Simulation summary

When trigonal SrNi<sub>2</sub>Ge<sub>2</sub>O<sub>8</sub> (space group P-3c1, trigonal) is calculated with PBE+U, the length of lattice vector a is 5.425 Å and the c-axis length is 15.93 Å.

When orthorhombic MnTeO<sub>3</sub> (space group Pnma, orthorhombic) is calculated with PBE+U, the length of lattice vector a is 6.210 Å, the b is 7.882 Å and the c-axis length is 5.505 Å.

When NiO (space group R-3m) is calculated with PBEsol, the length of lattice vector a is 2.923 Å, the c-axis length is 7.090 Å, the ρ is 7.093 g cm⁻³ and the mean NN distance is 2.060 Å. Measurements on it find a = 4.18 Å (NaCl type, rhombohedrally distorted) and a density of 6.79 g/cm³ (trigonal, 296 K, X-ray density).

When Fe2RhNi (space group P4/mmm) (+0.75% uniaxial strain along [001]) is calculated with PBE, the length of lattice vector a is 3.012 Å, the c-axis length is 11.09 Å, the ρ is 9.021 g cm⁻³, the mean NN distance is 2.524 Å, the min. Fe–1NN distance is 2.470 Å and the longest Fe–X distance (X = first-shell neighbor) is 2.611 Å.

When tetragonal ordered Cd<sub>0.5</sub>Zn<sub>0.5</sub>Se (space group P-4m2, tetragonal) is calculated with PBE, the length of lattice vector a is 4.200 Å, the c-axis length is 6.022 Å, the ρ is 5.247 g cm⁻³ and the mean NN distance is 2.546 Å.

We ran PBE on AuCrSe2 (space group P-3m1) and found that its length of lattice vector a is 3.919 Å, its c-axis length is 6.003 Å, its ρ is 8.464 g cm⁻³ and its mean NN distance is 2.663 Å.

We ran PBE on orthorhombic AgInSeS (space group I2<sub>1</sub>2<sub>1</sub>2<sub>1</sub>, orthorhombic) (biaxial ε<sub>∥</sub> = -1%, (010) plane) and found that its length of lattice vector a is 5.931 Å, its b is 6.189 Å, its c-axis length is 11.68 Å, its ρ is 5.168 g cm⁻³, its mean NN distance is 2.557 Å and its min. S–1NN distance is 2.525 Å.

We ran PBE+U on MnCoVO4 (space group C2/m) and found that its length of lattice vector a is 9.057 Å, its b is 5.894 Å, its c-axis length is 6.425 Å and its lattice angle β of the conventional cell is 90.10 deg.

We ran PBE on hexagonal VPt<sub>3</sub>BSi<sub>3</sub> (space group P6<sub>3</sub>/m, hexagonal) and found that its length of lattice vector a is 8.049 Å and its c-axis length is 4.011 Å.

We ran r²SCAN on orthorhombic ZrNbTi<sub>2</sub>Si<sub>4</sub> (space group Pmmm, orthorhombic) (at a pressure of 2.5 GPa) and found that its length of lattice vector a is 3.646 Å, its b is 4.472 Å, its c-axis length is 7.570 Å, its ρ is 5.277 g cm⁻³, its mean NN distance is 2.597 Å and its mean Zr-site bond distance (CN = 12) is 2.854 Å.

When tetragonal TlInSSe (space group P4/mmm, tetragonal) is calculated with PBE, the length of lattice vector a is 4.180 Å, the c-axis length is 5.849 Å, the ρ is 6.990 g cm⁻³ and the mean NN distance is 2.924 Å.

We ran r²SCAN on monoclinic ordered GeS<sub>0.5</sub>Se<sub>1.5</sub> (space group C2, monoclinic) (biaxial ε<sub>∥</sub> = +1.2%, (001) plane) and found that its length of lattice vector a is 8.419 Å, its b is 9.522 Å, its c-axis length is 8.225 Å, its ρ is 4.174 g cm⁻³, its mean NN distance is 2.317 Å and its min. Se–1NN distance is 2.367 Å.

When rhombohedral Mn<sub>2</sub>NiAuSb<sub>2</sub> (space group R3m, rhombohedral) (biaxial ε<sub>∥</sub> = -0.5%, (0001) plane) is calculated with PBE, the length of lattice vector a is 4.332 Å, the c-axis length is 21.75 Å, the ρ is 8.582 g cm⁻³, the mean NN distance is 2.589 Å, the min. Au–1NN distance is 2.710 Å and the longest Au–X distance (X = first-shell neighbor) is 2.851 Å.

We ran PBEsol on rhombohedral LiBiO<sub>3</sub> (space group R-3c, rhombohedral) (at a pressure of 4 GPa) and found that its length of lattice vector a is 5.345 Å, its c-axis length is 14.03 Å, its ρ is 7.576 g cm⁻³, its mean NN distance is 1.919 Å, its min. Bi–1NN distance is 2.094 Å and its longest Bi–X distance (X = first-shell neighbor) is 2.094 Å.

We ran PBEsol on monoclinic InGa<sub>3</sub>Al<sub>2</sub>N<sub>6</sub> (space group Cm, monoclinic) (+1% uniaxial strain parallel to [010]) and found that its length of lattice vector a is 11.80 Å, its b is 3.241 Å, its c-axis length is 7.635 Å, its ρ is 5.444 g cm⁻³, its mean NN distance is 1.934 Å and its min. Al–1NN distance is 1.898 Å.

We ran PBEsol on tetragonal RuIrGeSi (space group P4mm, tetragonal) (biaxial ε<sub>∥</sub> = +1%, (001) plane) and found that its length of lattice vector a is 2.928 Å, its c-axis length is 6.296 Å, its ρ is 12.12 g cm⁻³, its mean NN distance is 2.545 Å, its min. Ru–1NN distance is 2.496 Å and its longest Ru–X distance (X = first-shell neighbor) is 2.928 Å.

When trigonal In<sub>2</sub>NAs (space group P3m1, trigonal) is calculated with PBEsol, the length of lattice vector a is 3.865 Å, the c-axis length is 6.579 Å, the ρ is 6.215 g cm⁻³, the mean NN distance is 2.292 Å, the min. In–1NN distance is 2.164 Å and the longest In–X distance (X = first-shell neighbor) is 2.296 Å.

We ran r²SCAN on LaPd2In (space group P63/mmc) (at 8 GPa) and found that its length of lattice vector a is 4.576 Å, its c-axis length is 9.061 Å, its ρ is 9.430 g cm⁻³, its mean NN distance is 2.811 Å, its min. Pd–1NN distance is 2.745 Å and its longest Pd–X distance (X = first-shell neighbor) is 3.049 Å. Experiment gives LaPd2In (P63/mmc) at ambient pressure a = 4.644, c = 9.354 Å (293 K, diffraction).

We ran PBEsol on trigonal Si<sub>2</sub>CGe (space group P3m1, trigonal) (biaxial ε<sub>∥</sub> = +1%, (0001) plane) and found that its length of lattice vector a is 3.411 Å, its c-axis length is 17.94 Å, its ρ is 3.880 g cm⁻³, its mean NN distance is 2.055 Å, its min. C–1NN distance is 1.891 Å and its longest C–X distance (X = first-shell neighbor) is 2.043 Å.

We ran r²SCAN on monoclinic ordered Sn<sub>0.4375</sub>Ge<sub>0.1875</sub>Si<sub>0.375</sub> (space group Pm, monoclinic) and found that its length of lattice vector a is 7.334 Å, its b is 4.178 Å, its c-axis length is 13.95 Å, its ρ is 4.730 g cm⁻³, its mean NN distance is 2.528 Å and its lattice angle β of the conventional cell is 90.19 deg.

When orthorhombic Ru<sub>2</sub>AsS (space group Pmm2, orthorhombic) (at a pressure of 10 GPa) is calculated with LDA, the length of lattice vector a is 2.825 Å, the b is 3.506 Å, the c-axis length is 5.625 Å, the ρ is 9.213 g cm⁻³, the mean NN distance is 2.350 Å and the min. Ru–1NN distance is 2.278 Å.

We ran PBE+U on Eu6Ir6P17 (space group I-43m) and found that its length of lattice vector a is 10.55 Å.

When the strontium hafnium niobium oxide Sr2HfNbO6 (space group P4/mmm) (under uniaxial strain of +0.75% in the [110] direction) is calculated with LDA, the length of lattice vector a is 5.712 Å, the c-axis length is 4.020 Å, the ρ is 6.870 g cm⁻³, the mean NN distance is 2.169 Å, the min. Sr–1NN distance is 2.843 Å and the longest Sr–X distance (X = first-shell neighbor) is 2.856 Å.

When orthorhombic TiTaSiGe (space group Pmmm, orthorhombic) is calculated with PBEsol, the length of lattice vector a is 3.571 Å, the b is 4.606 Å, the c-axis length is 7.544 Å, the ρ is 8.818 g cm⁻³, the mean NN distance is 2.579 Å and the min. Si–1NN distance is 2.566 Å.

We ran PBE on cubic WNb (space group Pm-3m, cubic) (at a pressure of 16 GPa) and found that its length of lattice vector a is 3.174 Å, its ρ is 14.37 g cm⁻³, its mean NN distance is 2.749 Å, its min. Nb–1NN distance is 2.749 Å, its longest Nb–X distance (X = first-shell neighbor) is 2.749 Å and its ΔV/V<sub>0</sub> is -5.909 %.

When hexagonal Sc<sub>5</sub>C<sub>3</sub>N (space group P6<sub>3</sub>mc, hexagonal) (at a pressure of 1.5 GPa) is calculated with PBEsol, the length of lattice vector a is 3.694 Å, the c-axis length is 22.83 Å, the ρ is 3.383 g cm⁻³, the mean NN distance is 2.124 Å, the min. Sc–1NN distance is 2.055 Å and the longest Sc–X distance (X = first-shell neighbor) is 2.302 Å.

When rhombohedral ScIn<sub>2</sub>AlO<sub>6</sub> (space group R3, rhombohedral) (42% unlike-species pairs, R3 ordering) is calculated with PBEsol, the length of lattice vector a is 5.276 Å, the c-axis length is 14.05 Å, the ρ is 5.846 g cm⁻³ and the mean NN distance is 1.990 Å.

We ran PBEsol on 3R-CaSi2 (space group R-3m) (+1.2% biaxial strain in the (0001) plane) and found that its length of lattice vector a is 3.855 Å, its c-axis length is 15.59 Å, its ρ is 2.389 g cm⁻³, its mean NN distance is 2.641 Å, its min. Si–1NN distance is 2.426 Å and its longest Si–X distance (X = first-shell neighbor) is 2.426 Å. When unstrained CaSi2 (3-layer polytype, R-3m) is measured, a = 3.825, c = 15.882 Å (powder X-ray diffraction). When unstrained CaSi2 (C12, R-3m) is measured, the density is 2.5 g/cm³.

We ran PBE+U on cubic NaTl<sub>2</sub>FeF<sub>6</sub> (space group Fm-3m, cubic) and found that its length of lattice vector a is 8.627 Å.

When InGaAl2Sb4 (space group P-4m2) is calculated with PBE, the length of lattice vector a is 4.467 Å, the c-axis length is 12.66 Å, the ρ is 4.768 g cm⁻³ and the mean NN distance is 2.721 Å.

When CuAu-type NaBi is calculated with PBEsol, the length of lattice vector a is 3.400 Å, the c-axis length is 4.810 Å, the ρ is 6.930 g cm⁻³, the mean NN distance is 3.400 Å, the min. Na–1NN distance is 3.400 Å and the longest Na–X distance (X = first-shell neighbor) is 3.400 Å. As measured, NaBi (P4/mmm) has a = 3.46, c = 4.8 Å (powder) and a density of 6.65 g/cm³ (X-ray).

We ran PBEsol on galena (PbS) and found that its length of lattice vector a is 5.902 Å, its ρ is 7.731 g cm⁻³, its mean NN distance is 2.951 Å, its min. Pb–1NN distance is 2.951 Å and its longest Pb–X distance (X = first-shell neighbor) is 2.951 Å. In the lab, it shows a = 5.93 Å (250 K, diffraction) and a density of 7.6 g/cm³ (galena).